{"compound": "MgIn₂GeO₆ (10-17)", "space_group": "R3", "method": "r²SCAN", "surface energy γ [J m⁻²]": 1.41}
{"compound": "ThOs2Ge2", "space_group": "I4/mmm", "system": "(001) surface", "method": "GGA-PBEsol", "work function φ [eV]": 2.96}
{"compound": "B-Ta2O5", "space_group": "C2/c", "system": "interstitial O", "method": "the study of a defect in DD-RSH-CAM (with r²SCAN's lattice and size correction)", "depth of the defect donor level below the conduction band edge (DD-RSH-CAM functional) [eV]": 3.55, "defect acceptor level above the VBM (DD-RSH-CAM) [eV]": 3.42, "deepest defect level from the nearest band edge (DD-RSH-CAM) [eV]": 2.29}
{"compound": "sulvanite-type copper tantalum telluride (100)", "method": "the study of adsorption in HSE06+D4 (starting from r²SCAN's structures)", "E_ads of CO (HSE06+D4) [eV]": -1.25}
{"compound": "In₃₆OsTe₁₇Se₁₈", "space_group": "Cm", "method": "r²SCAN+rVV10", "ΔH_f [eV/atom]": -0.45}
{"compound": "Ba₂PtCu (0001)", "space_group": "P6₃/mmc", "method": "r²SCAN+rVV10", "surface energy γ [J m⁻²]": 0.26}
{"compound": "SrPd₅", "space_group": "P6/mmm", "method": "r²SCAN with the RPA's correction", "mean formation energy of a set of vacancies (RPA-corrected) [eV]": 1.37}
{"compound": "LiNiCu2", "space_group": "Cmmm", "method": "r²SCAN", "calculated density [g cm⁻³]": 7.19, "formation energy with respect to competing phases [meV per atom]": 28, "crystal binding energy relative to isolated atoms [eV/atom]": 3.50, "density of states at the Fermi level [per eV per atom]": 0.44}
{"compound": "magnesium telluromolybdate (MgMoTeO₆)", "space_group": "P2₁2₁2", "system": "(001)-oriented surface", "method": "r²SCAN+rVV10", "surface energy γ [J m⁻²]": 0.27}
{"compound": "LiGe₂₆Te₂₇", "space_group": "Fm-3m", "method": "HSEsol", "net magnetization [μB/atom]": 0.00}
{"compound": "LiNbO3-type lithium tantalate", "method": "r²SCAN", "ΔH_f [eV/atom]": -2.95, "experiment": "formation enthalpy -1419.2 kJ/mol (hexagonal, 298 K)"}
{"compound": "Bi2Ge3S6", "space_group": "R3m", "method": "r²SCAN+rVV10", "bulk modulus B_0 [GPa]": 31}
{"compound": "LaYO2(O2)", "space_group": "Cm", "system": "(010) surface", "method": "the study of adsorption in HSE06 (starting from r²SCAN's structures)", "energy of adsorption of OH from the Heyd–Scuseria–Ernzerhof (HSE06) functional [eV]": 0.90}
{"compound": "Ca₂AlGe₂ (010)", "space_group": "Ibam", "method": "r²SCAN", "adsorption energy of intact NH₃ (r²SCAN) [eV]": -0.83}
{"compound": "La2Ga4O9", "space_group": "Pbam", "method": "HSE06", "theoretical smallest direct band-gap energy E_g,dir [eV]": 4.53}
{"compound": "LuGe₂ (111)", "space_group": "Cmcm", "method": "r²SCAN", "surface energy γ [J m⁻²]": 0.88}
{"compound": "Mg₂BiN", "space_group": "R-3m", "method": "r²SCAN+rVV10", "net magnetization [μB/atom]": 0.00}
{"compound": "HfMn₆Sn₆", "space_group": "P6/mmm", "method": "r²SCAN", "net magnetization [μB/atom]": 0.00}
{"compound": "L12 VRh₃ (111)", "method": "r²SCAN", "surface energy γ [J m⁻²]": 2.47}
{"compound": "Y₇Cu₁₆NbO₃₂", "space_group": "C2", "method": "r²SCAN+U", "remark": "the magnetic order is undecided", "site magnetic moment (max.) [Bohr magnetons]": 0.63, "magnetization [T]": 0.19, "E(lowest non-FM order) − E(FM) [meV per magnetic atom]": 1}
{"compound": "Rb₁₆Hg₇CrF₃₂ (100)", "space_group": "P4/mmm", "method": "r²SCAN", "surface energy γ [J m⁻²]": 0.23}
{"compound": "Hf2Ga", "space_group": "I4/mcm", "method": "r²SCAN", "calculated density [g cm⁻³]": 12.06, "formation energy with respect to competing phases [meV per atom]": -9, "crystal binding energy relative to isolated atoms [eV/atom]": 5.65, "density of states at the Fermi level [per eV per atom]": 0.83}
{"compound": "LaRuSiN", "space_group": "P4/nmm", "method": "r²SCAN", "remark": "the magnetic order is undecided", "site magnetic moment (max.) [Bohr magnetons]": 0.45, "magnetization [T]": 0.00, "unsigned degree of spin polarisation at E_F [%]": 0.00, "E(lowest non-FM order) − E(FM) [meV per magnetic atom]": -3}
{"compound": "ordered ZnTe₀.₅Se₀.₅ (01-18)", "space_group": "R3m", "method": "r²SCAN+rVV10", "surface energy γ [J m⁻²]": 0.46}
{"compound": "Li₇TaO₆", "space_group": "R3", "method": "HSE06", "theoretical bandgap [eV]": 6.18}
{"compound": "AgCd₃₂Be₇Te₄₀", "space_group": "I-4", "method": "r²SCAN+rVV10", "calculated density [g cm⁻³]": 5.77, "formation energy with respect to competing phases [meV per atom]": 20, "crystal binding energy relative to isolated atoms [eV/atom]": 2.64, "density of states at the Fermi level [per eV per atom]": 0.18}
{"compound": "Sr₃Sc₂O₆", "space_group": "I4/mmm", "method": "HSE06", "theoretical smallest direct band-gap energy E_g,dir [eV]": 4.04}
{"compound": "La₂MgO₂Se₂", "space_group": "P-4m2", "method": "r²SCAN+U, at the ground state's structure", "estimated E_C − E_5d(Ce³⁺) [eV]": 0.13}
{"compound": "CsCuHfSe₃", "space_group": "Cmcm", "method": "r²SCAN+rVV10", "theoretical bandgap [eV]": 0.60, "experiment": "band gap 1.2 eV (powder, diffuse reflectance)"}
{"compound": "Ba₂Ti₅O₉", "space_group": "P4/mmm", "method": "r²SCAN", "remark": "the magnetic order is undecided", "site magnetic moment (max.) [Bohr magnetons]": 0.35, "magnetization [T]": 0.02, "unsigned degree of spin polarisation at E_F [%]": 37, "E(lowest non-FM order) − E(FM) [meV per magnetic atom]": -4}
{"compound": "PrTiSbO₆", "space_group": "P312", "method": "HSE06 with spin-orbit coupling where it matters, at 300 K", "remark": "without spin-orbit coupling", "conduction-band DOS effective mass from HSE06 [m_0]": 1.08}
{"compound": "KSbClF₃", "space_group": "Pbca", "method": "PBE0", "net magnetization [μB/atom]": 0.00}